Computed values

Within TPSS, FeRhPd$_2$ in P4/mmm (with the lattice vectors of FeRhNi$_2$) is found to have a net magnetic moment μ of 1.04 μB per atom.

Within AM05+U, CaLaPTe in R3m is found to have a volume of 29.1 Å³/atom.

Fe$_3$Pd$_5$ in Cmmm (alternating spin-up and spin-down (100) planes) was studied in GGA-PBEsol, where its volume equals 13.7 Å³/atom.

C6H4ClNO in P21 (-2% biaxial strain in the (100) plane) was studied in r²SCAN+D4 (remark: doubtful), where its hole effective mass m$_h$* harmonically averaged over directions equals 2.818 mₑ.

Within MACE-MPA-0 (machine-learned potential), Pt$_{12}$Ag$_3$Sn in P4/mmm is found to have a G$_{VRH}$ of 52.81 GPa, a VRH Young's modulus of 144.6 GPa, a single-crystal elastic constant C11 of 230.8 GPa, a single-crystal elastic constant C12 of 158.5 GPa, a single-crystal elastic constant C13 of 163.2 GPa and a single-crystal elastic constant C33 of 229.1 GPa.

ZrSeTe in I212121 was studied in HSE, where its calculated lowest direct bandgap equals 2.115 eV and its median optical transition energy equals 4.676 eV.

Measurements on C10H5Cl2NO2 (P-1) at ambient pressure find a volume of 11.82 Å³/atom (173 K, diffraction). Within PET-OMat-S+D3(BJ) (machine-learned potential), C$_{10}$H$_5$Cl$_2$NO$_2$ in P-1 (at 3 GPa) is found to have a volume of 9.7 Å³/atom.

CrSO$_6$ in P4/mmm was studied in CHGNet 0.3.0 (machine-learned potential), where its volume equals 11.3 Å³/atom.

MnNF in Pmn2$_1$ (at 4 GPa) was studied in PBEsol+U, where its maximum spin magnetic moment on a single atom equals 2.821 Bohr magnetons.

Within SevenNet-0 (machine-learned potential), Fe$_5$GaZn$_2$ in P4/mmm (remark: without LO-TO splitting) is found to have a highest-frequency Γ mode without LO–TO splitting of 251 cm^-1.

Mg$_3$Pd$_4$Al in I4/mmm was studied in GGA-PBEsol, where its density of states within about 0.2 eV of the Fermi energy equals 0.406 states/eV per atom.

Within HSE, UPt$_2$Sn in P6$_3$/mmc (+2.4% equibiaxial strain in (0001)) (remark: doubtful) is found to have a volume of 22.4 Å³/atom.

La$_2$LuAg in I4/mmm was studied in HSE, where its density of states within about 0.2 eV of the Fermi energy equals 0.754 states/eV per atom.

Within r²SCAN+D3(BJ), Zr$_2$S$_2$TeSe in Pmc2$_1$ is found to have an E$_{form}$ of -1.57 eV atom⁻¹.

Pb3ZnS4 in Pmm2 was studied in r²SCAN, where its E$_{form}$ equals -0.64 eV atom⁻¹.

SrZn$_6$ in P4/mmm was studied in PET-OMat-S (machine-learned potential), where its E$_{form}$ equals -0.06 eV atom⁻¹.

MoFe$_7$ in P-6m2 was studied in GGA-PBEsol, where its single-crystal elastic constant C33 equals 542.2 GPa, its single-crystal elastic constant C44 equals 161.9 GPa, its Voigt-Reuss-Hill Poisson ratio ν$_{VRH}$ equals 0.257, its polycrystalline longitudinal elastic wave velocity v$_l$ equals 7.110 km/s, its S-wave velocity of the polycrystalline material equals 4.066 km/s and its θ$_D$ from the mean sound velocity equals 612.6 K.

Na$_2$BaSrB$_2$O$_6$ in Cm (-1% equibiaxial strain in (100)) was studied in GGA-PBEsol, where its volume equals 12.6 Å³/atom.

Within HSE, RbTaI$_6$ in R-3m is found to have a mass per unit volume of 4.346 g/cc, an average nearest-neighbor distance ⟨d$_{NN}$⟩ of 2.884 angstrom, a lattice parameter along the a axis of 11.99 angstrom, a unit cell dimension c of 9.457 angstrom and a first-shell ⟨d⟩ at the I site of 2.744 angstrom.

Within optB88-vdW, SrAu$_4$Sb$_4$ in I4/m (remark: doubtful: it includes the strain energy of another functional's geometry) is found to have an E$_{form}$ of -0.19 eV atom⁻¹.

Within GGA-PBEsol, MoNi$_2$Cu in P4/mmm is found to have a density of states within about 0.2 eV of the Fermi energy of 0.728 states/eV per atom and a mean magnitude of the group velocity on the Fermi surface of 3.736 10⁵ m/s.

Within r²SCAN, Sr$_2$ZrTaO$_6$ in Fm-3m (with the lattice vectors of Ba$_2$ZrTaO$_6$) is found to have a bulk elastic modulus of 149 GPa.

CdNi$_2$ in Pnma was studied in r²SCAN, where its density of states within about 0.4 eV of the Fermi energy equals 0.947 states/eV per atom, its spin polarisation in the vicinity of the Fermi level equals -38.39 %, its G$_{VRH}$ equals 54.49 GPa, its VRH Young's modulus equals 145.5 GPa, its maximum spin magnetic moment on a single atom equals 0.279 Bohr magnetons and its Voigt-Reuss-Hill Poisson ratio ν$_{VRH}$ equals 0.335.

Within GGA-PBEsol, KCaClBr2 in Cmcm is found to have a lattice parameter along the a axis of 4.209 angstrom, a b lattice parameter of 13.92 angstrom, a unit cell dimension c of 10.12 angstrom, a mass per unit volume of 3.073 g/cc and an average nearest-neighbor distance ⟨d$_{NN}$⟩ of 2.860 angstrom.

Within GGA-PBEsol, Fe$_2$InN in P6$_3$/mmc is found to have a volume of 11.6 Å³/atom.

As measured, unstrained YPt2B2C (LuNi2B2C type, I4/mmm) has a band gap of 0 eV (a metal, no gap). Within r²SCAN, YPt$_2$B$_2$C (yttrium platinum borocarbide) in I4/mmm (uniaxial strain ε = +1% along [001]) is found to have a calculated energy gap of 0.00 eV.

Within GGA-PBEsol, Ni$_2$CoAl$_3$ in P4/mmm (with the lattice vectors of Pt$_2$CoAl$_3$) is found to have a calculated energy gap of 0.00 eV.

La$_2$CoAg in R3m was studied in r²SCAN, where its mass per unit volume equals 6.847 g/cc, its average nearest-neighbor distance ⟨d$_{NN}$⟩ equals 2.902 angstrom, its lattice parameter along the a axis equals 4.058 angstrom, its unit cell dimension c equals 22.68 angstrom and its shortest interatomic distance involving Ag equals 3.240 angstrom.

MgIn$_2$Se$_4$ (magnesium indium selenide) in I-4 was studied in GGA-PBEsol, where its E$_{form}$ equals -0.71 eV atom⁻¹.

Within EAM (force field), PtCo3Ni in R3m is found to have a lowest zone-center optical phonon frequency (negative if imaginary) of 56.52 cm^-1.

SrBr$_2$ (strontium bromide) in R-3m was studied in BEEF-vdW, where its G$_{VRH}$ equals 5.43 GPa, its VRH Young's modulus equals 14.10 GPa, its single-crystal elastic constant C11 equals 29.74 GPa, its single-crystal elastic constant C12 equals 9.16 GPa and its single-crystal elastic constant C13 equals 6.72 GPa.

Zr$_8$V in I4/mmm was studied in GGA-PBEsol (remark: not the ground state; doubtful), where its volume equals 21.0 Å³/atom.